TiV2NbO8 (C2/m) was studied in DFT-PBE, where its V/N equals 10.8 Å3/atom.
TiS₂ (P-3m1) (+1.2% biaxial strain parallel to (0001)) was studied in PBE+D3(BJ), where its lowest zone-center optical phonon frequency (negative if imaginary) equals 154.6 cm^-1.
Nb2C (P-3m1) (+0.5% biaxial strain in the (0001) plane) was studied in DFT-r2SCAN, where its V/N equals 14.2 Å3/atom.
Sn₂ZrTiO₆ (P4mm) (under an applied pressure of 8 GPa) was studied in DFT-PBE, where its relative volume change equals -8.630 %.
Ce₃ZrO₈ (P4/mmm) was studied in PBE+U, where its CBM effective mass equals 3.20 m_e.
L10 PtZn (P4/mmm) was studied in DFT-PBE, where its cell parameter a equals 2.878 Å, its ρ_calc equals 14.86 g cm⁻³, its ⟨dNN⟩ equals 2.689 Å, its shortest center-to-vertex distance in the Pt coordination polyhedron equals 2.689 Å and its first-shell Pt bond distance (max.) equals 2.878 Å. As measured, it has a = 2.864, c = 3.51 Å (diffraction).
Si₂CO₆ (C2) (-1.2% [010] uniaxial strain) was studied in DFT (LDA), where its energy relative to the unstrained structure equals 0.611 meV atom⁻¹ and its uniaxial stress (+ tensile, − compressive) equals -1.286 GPa.
SbFeO₂F₂ (C2/c) was studied in DFT-r2SCAN, where its shortest center-to-vertex distance in the Sb coordination polyhedron equals 2.004 Å and its first-shell Sb bond distance (max.) equals 2.187 Å.
LuBiSc₂O₆ (P4/mmm) (same cell size and shape as LuBiAl₂O₆) was studied in DFT-PBE, where its CBM effective mass equals 0.70 m_e.
Ag12Sn3Sb (Pmm2) (-0.8% uniaxial strain along [001]) was studied in PET-OMat-S (machine-learned potential), where its energy relative to the unstrained structure equals 0.132 meV atom⁻¹ and its uniaxial stress (+ tensile, − compressive) equals -0.264 GPa.
Within HSE03, SiGe (Imm2) is found to have a computed direct band gap of 0.770 eV.
Zr9Re4Ni (P63/mmc) was studied in DFT-PBE, where its cell parameter a equals 8.652 Å and its lattice parameter c equals 8.574 Å.
Within GFN1-xTB (tight binding), Al₂PAs (F-43m) is found to have a G_VRH of 33.35 GPa, an aggregate Young's modulus Y (VRH) of 86.15 GPa, a C11 of 97.10 GPa, a C12 of 54.83 GPa and a C44 of 45.27 GPa.
C15 NbCr2 (Fd-3m) was studied in DFT-PBE, where its density of states N(E) averaged over approximately EF ± 0.2 eV equals 1.122 states/eV per atom.
InGaSb₂ (P6₃mc) (under an applied pressure of 2 GPa) was studied in r2SCAN+rVV10, where its density of states N(E) averaged over approximately EF ± 0.2 eV equals 0.432 states/eV per atom.
Within r2SCAN+D3(BJ), AuHO (Aem2) is found to have a direction-averaged hole mass mh (harmonic mean) of 0.402 m_e.
Cd₂AsCl (P3m1) (+1.2% biaxial strain parallel to (0001)) was studied in DFT-PBE, where its energy relative to the unstrained structure equals 1.890 meV atom⁻¹ and its ⟨σ∥⟩ (tension positive) equals 0.899 GPa.
Within PET-MAD-S 1.6 (machine-learned potential), Ga (R-3m) is found to have a V/N of 21.5 Å3/atom. Experimentally, Ga (Cmcm) has a volume of 18.63 Å³/atom (220 K, diffraction).
Within GFN1-xTB (tight binding), Pb₄ZnSe₅ (I4/mmm) (remark: without LO-TO splitting) is found to have a highest optical phonon frequency at Γ of 169 cm^-1.
W₃MoO₁₂ (I4mm) (-2.4% [110] uniaxial strain) was studied in DFT-PBEsol, where its V/N equals 13.8 Å3/atom.
TaNbN2 (C2/m) (+3% biaxial strain in the (001) plane, other dimensions held) was studied in DFT (LDA), where its density of states N(E) averaged over approximately EF ± 0.2 eV equals 0.204 states/eV per atom.
1T-TiSe2 (P-3m1) was studied in DFT (LDA), where its V/N equals 19.7 Å3/atom. In the lab, it shows a volume of 21.60 Å³/atom (diffraction).
Within PBE+D3(BJ), NbMoS₂Se₂ (P-6m2) is found to have a V/N of 19.2 Å3/atom.
Within revPBE+D3(BJ), Sn₂GeSi₃N₈ (Pm) (+0.75% biaxial strain parallel to (001)) is found to have a CBM effective mass of 0.34 m_e.
Within DFT-PBEsol, AlBN₂ (Cm) (+3% [010] uniaxial strain) is found to have a first-shell Al bond distance (max.) of 2.149 Å and a mean transverse normal strain of -0.628 %.
Sr₂Fe₂As₃ (C2/m) was studied in DFT-PBE, where its net magnetic moment μ equals 0.00 μ_B/atom.
KTlCr₂F₆ (Fm-3m) (+2% biaxial strain parallel to (001)) was studied in AM05, where its largest local spin magnetic moment μ_spin equals 3.707 μB, its energy relative to the unstrained structure equals 4.359 meV atom⁻¹ and its ⟨σ∥⟩ (tension positive) equals 2.487 GPa.
HfTiCl₈ (P2) was studied in PET-MAD-S 1.6+D3(BJ) (machine-learned potential) (remark: without LO-TO splitting), where its highest optical phonon frequency at Γ equals 449 cm^-1.
Within DFT-PBEsol, Ba₂RuPbO₆ (P4/mmm) is found to have a density of states N(E) averaged over approximately EF ± 0.2 eV of 0.215 states/eV per atom, a spin polarisation in the vicinity of the Fermi level of -41.97 % and a largest local spin magnetic moment μ_spin of 1.843 μB.
Within DFT-PBEsol, LiAc₄HgGe₂ (R-3m) (+3% axial strain along [0001] at fixed cross-section) is found to have a computed band gap of 0.00 eV.
Within DFT-PBE, Zr₂InS₃ (P-3m1) (remark: doubtful) is found to have a lattice parameter c of 11.34 Å.
Mg3ZnS4 (Cm) was studied in DFT-PBE (remark: without LO-TO splitting), where its highest optical phonon frequency at Γ equals 351 cm^-1.